First-principles data

* Ge3C [R3m]: DFT (PBEsol) electronic density of states near the Fermi level (within about 0.2 eV) 0.163 states/eV per atom, average v$_F$ 4.408 10⁵ m/s, shear modulus (VRH average) 49.74 GPa, isotropic Young's modulus in the Voigt–Reuss–Hill (VRH) scheme 126.2 GPa, C11 139.8 GPa, C12 57.59 GPa
* beta-FeB [Pnma]: PBEsol+SOC electronic density of states near the Fermi level (within about 0.2 eV) 0.839 states/eV per atom, largest single-site spin moment (m$_{max}$) 1.267 μ_B, maximum magnitude of the site-projected orbital moment 0.025 μ_B [experimental value: ordered moment = 1.1 μB (for Fe, 4 K, magnetisation)]
* rhombohedral Ag$_5$Sn [R32], (10$\bar{1}$0) plane strained biaxially by +2.4%: HSE12s (remark: doubtful: the k-mesh, or the interpolation on it, may be too coarse) electronic density of states near the Fermi level (within about 0.2 eV) 0.220 states/eV per atom
* tetragonal Ba$_4$Zn [I4/m]: r²SCAN+SOC electronic density of states near the Fermi level (within about 0.2 eV) 1.142 states/eV per atom
* hexagonal Hf$_2$TiMnAl$_3$ [P6mm]: PBEsol+SOC (remark: doubtful) electronic density of states near the Fermi level (within about 0.2 eV) 0.782 states/eV per atom, largest single-site spin moment (m$_{max}$) 2.446 μ_B, maximum magnitude of the site-projected orbital moment 0.026 μ_B
* TiMo3Ga2C2 [P3m1]: WC electronic density of states near the Fermi level (within about 0.2 eV) 0.466 states/eV per atom
* orthorhombic MoAu$_5$ [Cmmm]: BLYP (remark: not the ground state) electronic density of states near the Fermi level (within about 0.2 eV) 0.771 states/eV per atom, degree of spin polarisation around E$_F$ -15.19 %, largest single-site spin moment (m$_{max}$) 1.653 μ_B
* WC-type ZrTe, (10$\bar{1}$0) plane strained biaxially by +0.8%: mBEEF electronic density of states near the Fermi level (within about 0.2 eV) 0.143 states/eV per atom, strain energy 1.403 meV/atom, mean in-plane normal stress in the tension-positive convention 1.305 GPa
* tetragonal In$_2$PdNi [P4/mmm], applied [001]–[100] shear of +4.5%: SCAN+rVV10 electronic density of states near the Fermi level (within about 0.2 eV) 0.373 states/eV per atom, average v$_F$ 8.337 10⁵ m/s, strain energy 7.313 meV/atom, shear stress σ$_s$ 3.119 GPa
* rhombohedral Ge$_2$Se$_3$ [R$\bar{3}$m]: rVV10 electronic density of states near the Fermi level (within about 0.2 eV) 0.533 states/eV per atom
* monoclinic TaAu$_5$ [C2/m], (001) plane strained biaxially by +3%: LDA (VWN) electronic density of states near the Fermi level (within about 0.2 eV) 0.532 states/eV per atom
* W2IrCo [Pmmm]: TM electronic density of states near the Fermi level (within about 0.2 eV) 0.548 states/eV per atom, average v$_F$ 4.903 10⁵ m/s
* cubic YAuZnIn [F$\bar{4}$3m], in the ScAuZnIn lattice: WC electronic density of states near the Fermi level (within about 0.2 eV) 0.282 states/eV per atom, average v$_F$ 9.648 10⁵ m/s
* Ti3Pt2PdZn2Al [Amm2]: r²SCAN+rVV10+SOC electronic density of states near the Fermi level (within about 0.2 eV) 0.588 states/eV per atom
* tetragonal WGe$_2$ [I4/mmm]: HSE06 hybrid DFT electronic density of states near the Fermi level (within about 0.2 eV) 0.108 states/eV per atom
* tetragonal SrAu$_5$Zn [I$\bar{4}$m2]: DFT-LDA (remark: doubtful) electronic density of states near the Fermi level (within about 0.2 eV) 0.398 states/eV per atom
* hexagonal HfZr$_2$VN$_4$ [P$\bar{6}$m2]: r2SCAN meta-GGA electronic density of states near the Fermi level (within about 0.2 eV) 0.464 states/eV per atom
* trigonal TaV$_3$Si$_2$C$_2$ [P3m1]: HISS electronic density of states near the Fermi level (within about 0.2 eV) 0.198 states/eV per atom
* SrPt3Al2 [P6/mmm], on the lattice of LaPt3Al2: DFT (PBEsol) electronic density of states near the Fermi level (within about 0.2 eV) 0.279 states/eV per atom, direction-averaged ω$_p$ 5.467 eV, free-carrier plasma energy in the ab plane 3.235 eV, c-axis Drude plasma frequency 8.291 eV, ⟨ρλ⟩ (orientational average) 15.33 10⁻¹⁶ Ω m², resistivity–mean free path product in the basal plane 33.39 10⁻¹⁶ Ω m²
* orthorhombic ordered Ta$_{0.5}$Nb$_{0.5}$Sb [Pmm2]: r2SCAN meta-GGA electronic density of states near the Fermi level (within about 0.2 eV) 0.231 states/eV per atom
* monoclinic SrLaO$_4$ [Cm]: r2SCAN meta-GGA (remark: doubtful: the average over energy may be far from the value at the Fermi level itself, and can even change the other way) electronic density of states near the Fermi level (within about 0.2 eV) 1.166 states/eV per atom
* L12 FePt$_3$, uniaxially strained by +3% along [110]: TPSS (remark: not the ground state) electronic density of states near the Fermi level (within about 0.2 eV) 1.022 states/eV per atom, average v$_F$ 3.364 10⁵ m/s, degree of spin polarisation around E$_F$ -35.50 %, largest single-site spin moment (m$_{max}$) 3.281 μ_B [experimental value: unstrained FePt3 (Cu3Au type, Pm-3m): ordered moment = 3.3 μB (for Fe, atomically ordered, neutron diffraction)]
* Pt3Al [Pm-3m], -2.4% biaxial strain in the (001) plane: DFT (PBEsol) electronic density of states near the Fermi level (within about 0.2 eV) 0.638 states/eV per atom, average v$_F$ 3.948 10⁵ m/s, mean in-plane normal stress in the tension-positive convention -10.28 GPa
* Fe3Si [Fm-3m], -3.6% uniaxial strain along [110]: HSE06 hybrid DFT electronic density of states near the Fermi level (within about 0.2 eV) 0.243 states/eV per atom, degree of spin polarisation around E$_F$ -3.17 %, largest single-site spin moment (m$_{max}$) 2.938 μ_B [experimental value: unstrained Fe3Si (D0_3 (AlFe3 type), Fm-3m): ordered moment = 2.2 μB (for Fe, 0 K, C site)]